First-principles data

| compound | symmetry | case | measured | functional | remark | result |
|---|---|---|---|---|---|---|
| PdAuInSb | P3m1 | - | - | PBE | - | atomic volume 22.0 Å3/atom |
| β-brass (CuZn) | Pm$\bar{3}$m | biaxially strained by +2% in the (111) plane | - | PBEsol | without LO-TO splitting | highest Γ-point phonon frequency 218 cm^-1 |
| TaNbSi | P3m1 | - | - | PBEsol | without LO-TO splitting | highest Γ-point phonon frequency 423 cm^-1 |
| B11 ZrAg | P4/nmm | under uniaxial strain of +3.6% in the [110] direction | - | PBEsol | - | average transverse strain -0.977 % |
| InGaBP3 | Imm2 | - | - | r2SCAN | - | calculated band gap E$_g$ 0.65 eV |
| AlB2-type TiB$_2$ | P6/mmm | - | - | PBEsol | doubtful | ω$_p$ ∥ c 3.330 eV |
| rock-salt CsF | Fm-3m | - | band gap = 9.8 eV (rock salt, mostly low-temperature values) | PBEsol | - | calculated band gap E$_g$ 5.41 eV |
| α-cristobalite GeO$_2$ | - | - | GeO2 (rutile-type, P42/mnm): highest zone-centre phonon = 873 cm⁻¹ (300 K, micro-Raman spectroscopy) | PBEsol | without LO-TO splitting | highest Γ-point phonon frequency 908 cm^-1 |
| Au$_2$S | Pn$\bar{3}$m | (001)-plane biaxial strain: +2%, cell clamped out of plane | - | GW (G0W0@PBE) | - | calculated min. direct gap 2.692 eV |
| half-Heusler ScNiSb | - | biaxially strained by +1.5% in the (001) plane | - | PBEsol | without LO-TO splitting | highest Γ-point phonon frequency 249 cm^-1 |
| ordered VTa$_{0.5}$Nb$_{0.5}$C$_2$ | P4/mmm | - | - | PBEsol | - | second-order elastic constant C$_{33}$ 707.3 GPa; second-order elastic constant C$_{44}$ 176.8 GPa; ν$_{VRH}$ 0.225; polycrystalline P-wave velocity 8.336 km/s; transverse elastic wave velocity in the polycrystal 4.968 km/s; Debye temperature from elastic constants 759.8 K |
| KLiSe | P4/nmm | - | - | PBEsol | without LO-TO splitting | highest Γ-point phonon frequency 375 cm^-1 |
| NaLi$_2$Sb | Fm$\bar{3}$m | - | - | r2SCAN | - | directionally averaged hole effective mass (harmonic mean) 0.275 m₀ |
| WSiC$_2$ | P6$_3$mc | - | - | MS2 | doubtful: it includes the strain energy of another functional's geometry | heat of formation 0.41 eV atom⁻¹ |
| hcp Ru | P63/mmc | - | volume = 13.57 Å³/atom (diffraction) | GFN1-xTB (tight binding) | - | atomic volume 14.1 Å3/atom |
| alpha-Ti | P63/mmc | - | bulk modulus = 110 GPa (commercial purity) | PBEsol | - | B$_0$ 119 GPa |